Computed values

compound & space group & system & experiment & theory & remark & result \\
\hline
V$_{4}$CrMn(110) slab & P4/mmm & 8.1 Å film & - & DFT-r2SCAN & - & density of states within about 0.2 eV of the Fermi level 0.983 states/eV per atom \\
Ba$_{3}$SrPt$_{3}$ & R$\bar{3}$ & - & - & DFT-PBEsol & - & density of states within about 0.4 eV of the Fermi level 0.484 states/eV per atom; shear modulus (Hill average) 14.68 GPa; Young's modulus (Hill average) 38.67 GPa; elastic constant C11 52.43 GPa; elastic constant C12 20.52 GPa; elastic constant C13 28.19 GPa \\
beta-TeO$_{3}$ & - & - & band gap = 3.25 eV (VF3-type rhombohedral (phase I, beta-TeO3), powder) & DFT-HSE06 & - & theoretical widest gap near the Fermi level 2.917 eV; theoretical gap between filled and empty levels 2.917 eV \\
TiNb$_{2}$Mo$_{3}$ & P4/mmm & Hf atom occupying a Nb lattice site, 1 in 8 & - & BEEF-vdW & - & density of states within about 0.4 eV of the Fermi level 1.156 states/eV per atom \\
Ba$_{2}$Au$_{3}$Sn$_{4}$Ge & P$\bar{4}$m2 & neutral vacant Ba site, 30-atom cell, from the pure elements & - & DFT-PBEsol & - & defect formation energy 3.52 eV \\
FePt$_{4}$Pd(110) slab & P4/mmm & 3.9 Å film & - & DFT-PBEsol & - & density of states within about 0.2 eV of the Fermi level 1.589 states/eV per atom; spin polarisation near the Fermi level -4.85 %; largest spin moment on one atom 3.196 μB \\
TiPtCuAl & F$\bar{4}$3m & neutral interstitial H atom, 32-atom cell & - & vdW-DF3-opt1 & - & density of states within about 0.4 eV of the Fermi level 0.379 states/eV per atom \\
montebrasite (LiHAlPO5) & - & - & - & DD-RSH-CAM & - & theoretical widest gap near the Fermi level 10.73 eV; theoretical gap between filled and empty levels 10.73 eV \\
Mo$_{4}$C$_{3}$Si & Pmm2 & - & - & DFT-r2SCAN & - & density of states within about 0.4 eV of the Fermi level 0.343 states/eV per atom \\
Sc$_{3}$Pt$_{2}$Au & P4/mmm & neutral Au-on-Pt antisite, 24-atom cell & - & DFT-HSE06 & - & density of states within about 0.4 eV of the Fermi level 0.453 states/eV per atom \\
SrLa$_{2}$Sn$_{2}$(100) slab & P4/mbm & 4.5 Å film & - & DFT (LDA) & - & work function 2.78 eV \\
YRhTe & F$\bar{4}$3m & - & - & MACE-MPA-0+D3(BJ) (machine-learned potential) & - & volume 22.4 Å³/atom \\
SrGe$_{2}$ & R$\bar{3}$m & - & - & DFT-PBEsol & - & elastic constant C44 39.53 GPa; Poisson's ratio (Hill average) 0.239; longitudinal speed of sound in a polycrystal 4.314 km/s; transverse speed of sound in a polycrystal 2.528 km/s; elastic Debye temperature 284.0 K \\
Y4In2O & I4/mmm & neutral Y-on-In antisite, 35-atom cell & - & DFT-r2SCAN & - & density of states within about 0.4 eV of the Fermi level 0.608 states/eV per atom \\
K2PtTeSe & C2/m & - & - & DFT-r2SCAN & - & volume 30.0 Å³/atom \\
B2 ScCo & - & Ir atom occupying a Co lattice site, 1 in 16 & - & DFT-r2SCAN & doubtful & net spin moment of the cell 3.978 μB \\